Computed values

Na2Cu2TeO6 in C2/m was studied in GGA-PBEsol, where its length of lattice vector a equals 5.800 angstrom, its lattice parameter b equals 8.648 angstrom, its c equals 5.986 angstrom, its density equals 4.827 g/cm³, its mean nearest-neighbour (NN) spacing equals 2.011 angstrom and its conventional unit-cell parameter β equals 114.6 °. Experimentally, Na2Cu2TeO6 (C2/m) has a = 5.706, b = 8.675, c = 5.938 Å (single crystal, single-crystal X-ray diffraction, on the paper's own axes).
Sr3Mn2O5 in Immm was studied in PBE+U, where its formation energy from the elements equals -2.54 eV atom⁻¹.
MoRu in P4/mmm was studied in GGA-PBEsol, where its lowest optical phonon frequency at Γ (imaginary shown as negative) equals 160.2 cm-1.
Within MS2, an atomically thin sheet of SnGeS2 (using the SnGeSe2 cell parameters) is found to have a theoretical energy gap of 1.64 eV.